First-principles data

* KCsAs2O4 (space group C2): TASK (remark: doubtful) hole effective mass (harmonic mean over directions) 3.086 m_0
* Hg3Cd3S4Se2 (space group P3m1): Stillinger-Weber (force field) single-crystal elastic constant C44 26.05 GPa, VRH Poisson's ratio 0.288, longitudinal wave speed cL in a polycrystal 3.880 km/s, transverse sound velocity vt of the polycrystalline aggregate 2.116 km/s, Debye temperature from elastic constants 237.4 K
* Pt3C (space group R-3c): MS-B86bl heat of formation 0.44 eV atom⁻¹
* N (nitrogen) (space group C222_1): HSE06+D3 (remark: without LO-TO splitting) maximum zone-center phonon frequency (no LO-TO splitting) 2554 cm^-1 [lab value: N2 (Pa-3): highest zone-centre phonon = 2328 cm⁻¹ (Raman)]
* MoCa2O5 (space group C2), under an applied pressure of 9 GPa: HSEsol (remark: without LO-TO splitting) maximum zone-center phonon frequency (no LO-TO splitting) 875 cm^-1
* wurtzite indium antimonide: SevenNet-0 (machine-learned potential) average volume per atom 36.6 A^3/atom [lab value: InSb (F-43m): volume = 33.85 Å³/atom (diffraction)]
* PS (space group C2/c), at 1 GPa: rVV10 (remark: without LO-TO splitting) maximum zone-center phonon frequency (no LO-TO splitting) 438 cm^-1
* Ga4AsBi3 (space group I-42m): HSE06 DOS within ~0.2 eV of EF 0.013 states/eV per atom
* CsCl-type LiPd: TM average volume per atom 12.7 A^3/atom [lab value: volume = 13.19 Å³/atom (diffraction)]
* Hg6MgSe6Te (space group R3m): LDA average volume per atom 28.7 A^3/atom
* TlBa2SbO6 (space group I4/m), under an applied pressure of 4 GPa: HSE12s+SOC theoretical bandgap 2.07 eV
* CsRbGaInO4 (space group P2/m): r2SCAN+D3(BJ) heat of formation -1.71 eV atom⁻¹
* chalcopyrite-type CuPN2, +2.4% [001] uniaxial strain: DSH theoretical bandgap 4.13 eV
* AlGaNP (space group P222_1): PBEsol heat of formation -0.50 eV atom⁻¹
* GeB2ZrS3O3 (space group P1): r2SCAN theoretical bandgap 2.42 eV
* Hf2TaInC (space group P4/mmm): PBEsol average volume per atom 17.2 A^3/atom
* Zn2CuBa (space group R3m): r2SCAN average volume per atom 23.5 A^3/atom
* TiLi2K2Se4 (space group C222), lattice fixed to that of K2Li2TiTe4: HSE06 theoretical min. direct gap 3.054 eV
* Zn6STe5 (space group C222): r2SCAN+rVV10 heat of formation -0.59 eV atom⁻¹
* Al3CuIrW (space group P2/m): r2SCAN theoretical bandgap 0.00 eV
* Cu4ZrCd (space group F-43m): HSE06 VRH Poisson's ratio 0.287, longitudinal wave speed cL in a polycrystal 4.893 km/s, transverse sound velocity vt of the polycrystalline aggregate 2.676 km/s, Debye temperature from elastic constants 363.3 K
* Ba2Sb (space group Fm-3m): TM heat of formation -0.90 eV atom⁻¹
* WSnCu6Se4S4 (space group Imm2), +2.4% biaxial strain parallel to (010): PBEsol strain energy 7.204 meV/atom, average in-plane normal stress (+ tensile, − compressive) 2.311 GPa
* CsNaPH (space group P3m1), at 3 GPa: r2SCAN softest optical mode frequency at q = 0 (negative if unstable) 110.5 cm^-1, average electronic part of the relative permittivity 4.402, long-wavelength index of refraction (isotropic average) 2.098, refractive index difference ne − no -0.042